DFT results

With HSE06, we obtain for RhLaCaGe$_2$ [C2/m] a calculated VBM–CBM gap of 0.0 eV.

Calculations on Eu$_2$NaTe$_3$ [C2/c] with HSE06 yield a calculated VBM–CBM gap of 0.0 eV.

Calculations on Sn$_2$CeRbBr$_8$ [P-1] with HSE06 yield a calculated VBM–CBM gap of 3.7 eV.

With HSE06, we obtain for Rb2TlMgF5 [Immm] a calculated VBM–CBM gap of 5.6 eV.

With r2SCAN+rVV10, we obtain for cesium tetrabromozincate [Pnma] a calculated VBM–CBM gap of 4.5 eV.

Calculations on Ga2Te2Se [Imm2] with HSE06 yield a calculated VBM–CBM gap of 1.9 eV. Measurements on Ga2Te2Se (defect zincblende with ordered vacancy planes, F-43m) find a band gap of 1.22 eV (optical transmission and reflectance).

Calculations on Ba8Pd4Sc3O18 [Pm-3m] with HSE06 yield a calculated VBM–CBM gap of 0.0 eV.

With HSE06, we obtain for BiPCl [C2/m] a calculated VBM–CBM gap of 1.0 eV.

With r2SCAN+rVV10, we obtain for TlCuPuSeS2 [P21/m] a calculated VBM–CBM gap of 0.0 eV.

Calculations on CdGdFrTe$_3$ [Cmcm] with r2SCAN+rVV10 yield a calculated VBM–CBM gap of 1.8 eV.

Calculations on AlZnCuRu [Pmmm] with r2SCAN yield a calculated VBM–CBM gap of 0.0 eV.

With HSE06, we obtain for MgCr$_2$O$_9$P$_2$ [Pnma] a calculated VBM–CBM gap of 4.0 eV.

Calculations on VW6Cr [Cmmm] with r2SCAN yield a calculated VBM–CBM gap of 0.0 eV.

With r2SCAN, we obtain for GaIr$_2$BaB [I4mm] a calculated VBM–CBM gap of 0.0 eV.

Calculations on CmZnPO [R-3m] with HSE06 yield a calculated VBM–CBM gap of 1.9 eV.

Calculations on Cu$_2$TiP$_2$ [P-3m1] with HSE06 yield a calculated VBM–CBM gap of 0.0 eV.

Calculations on Cs2Ag2HgCl6 [R-3m] with HSE06 yield a calculated VBM–CBM gap of 2.2 eV.

Calculations on UCe$_2$S$_6$ [Immm] with HSE06 yield a calculated VBM–CBM gap of 1.3 eV.

Calculations on iron(III) hydrogen pyrophosphate [P2$_1$/c] with HSE06 yield a calculated VBM–CBM gap of 4.0 eV.

Calculations on SnTiCl$_6$ [C2/m] with HSE06 yield a calculated VBM–CBM gap of 1.7 eV.

Calculations on CdCs$_4$Sb$_2$ [R-3m] with HSE06 yield a calculated VBM–CBM gap of 1.4 eV.

Calculations on PmPr$_2$Rb$_3$S$_6$ [C2/m] with HSE06 (remark: 4f levels left out) yield a calculated VBM–CBM gap of 3.1 eV.

With HSE06, we obtain for ordered Mg$_2$Sn$_{0.5}$Si$_{0.5}$ [R-3m] a calculated VBM–CBM gap of 0.3 eV.

With r2SCAN, we obtain for CuRu$_5$Ta$_2$B$_2$ [P4/mbm] a calculated VBM–CBM gap of 0.0 eV.

With r2SCAN+U, we obtain for V$_3$Cu$_5$KO$_{13}$ [P-1] a calculated VBM–CBM gap of 1.8 eV.

Calculations on VSn$_2$CsF$_8$ [P-1] with HSE06 yield a calculated VBM–CBM gap of 3.4 eV.

With HSE06, we obtain for OsNa$_2$O$_4$ [P-62m] a calculated VBM–CBM gap of 1.8 eV.

With HSE06, we obtain for tin ditelluride [Pbca] a calculated VBM–CBM gap of 0.0 eV.

Calculations on Fe$_2$K$_3$Cl$_8$ [P-1] with HSE06 yield a calculated VBM–CBM gap of 0.1 eV.

With r2SCAN+rVV10, we obtain for Tl2Hg2UI6 [C2/m] a calculated VBM–CBM gap of 0.8 eV.

Calculations on KBSe$_4$ [C2/c] with HSE06 yield a calculated VBM–CBM gap of 2.1 eV.

With HSE06, we obtain for C4H8AgNO3S2 [P21/c] a calculated VBM–CBM gap of 3.9 eV.